First-principles data

CuAl$_2$O$_4$ (Fd-3m)
functional: revPBE+D3
magnetization M: 0.14 Bohr magnetons per atom

orthorhombic Ni$_2$Si
functional: revPBE+D3
elastic modulus C$_{33}$: 378 GPa
elastic modulus C$_{44}$: 73.2 GPa
elastic modulus C$_{66}$: 84.4 GPa

SrBi$_2$O$_6$ (P-31m)
functional: revTPSS
volume: 16.4 Å^3/atom
measured: volume = 15.77 Å³/atom (diffraction)

V$_2$AlC MAX phase (P6$_3$/mmc)
functional: AM05
remark: the same as without the splitting, since it is a metal in AM05
NAC-corrected ω$_{max}$ at Γ: 728 cm-1

KFeO2 (Pbca)
functional: rVV10
unit-cell parameter a: 5.568 angstrom
b-axis length: 11.191 angstrom
length of lattice vector c: 15.934 angstrom
measured: a = 5.6, b = 11.26, c = 15.941 Å (320 K, neutron powder diffraction, on the paper's own axes)

FeB-type HfSi (Pnma)
functional: rVV10
E$_f$: -0.69 eV atom⁻¹
measured: formation enthalpy = -0.737 eV/atom (298 K, listed as formation energy)

AlSb (F-43m), on the r2SCAN+rVV10 structure
functional: B3LYP
calculated E$_g$^dir: 2.58 eV
measured: smallest direct gap = 2.21 eV (298 K)

powellite (CaMoO$_4$)
functional: B3LYP
static relative permittivity: 11.3
measured: static permittivity = 10.79 (scheelite, tetragonal, ceramic, microwave dielectric measurement)

CdI2-type VCl$_2$
functional: B3LYP
remark: it relaxed far from the starting structure
calculated band-gap energy: 4.49 eV

LiCu$_3$TiS$_4$ (P-43m), at the r2SCAN geometry
functional: HSE06 with spin-orbit coupling
calculated E$_g$^dir: 3.03 eV

Fe3Al (Fm-3m)
functional: r²SCAN
E$_f$: -0.14 eV atom⁻¹
measured: formation enthalpy = -78 kJ/mol (assessed experimental data)

CdO (Fm-3m)
functional: AM05
speed of sound for longitudinal waves: 4.98 km/s
shear wave velocity: 2.40 km/s
Debye temperature: 342 K
measured: Debye temperature = 415 K (cubic)

Ga$_2$Sn$_2$S$_5$ (Pna2$_1$)
functional: HSE
volume: 24.5 Å^3/atom
measured: volume = 23.33 Å³/atom (diffraction)

rhombohedral Sb$_2$Te$_3$ (R-3m)
functional: r2SCAN+rVV10
volume: 32.8 Å^3/atom
measured: volume = 31.24 Å³/atom (diffraction)

baddeleyite-type HfO$_2$
functional: revPBE+D3
E$_f$: -3.43 eV atom⁻¹
measured: formation enthalpy = -1113 kJ/mol (monoclinic, 298 K)

filled skutterudite CeRu4P12
functional: rev-vdW-DF2
spin moment of cerium: 0.00 Bohr magnetons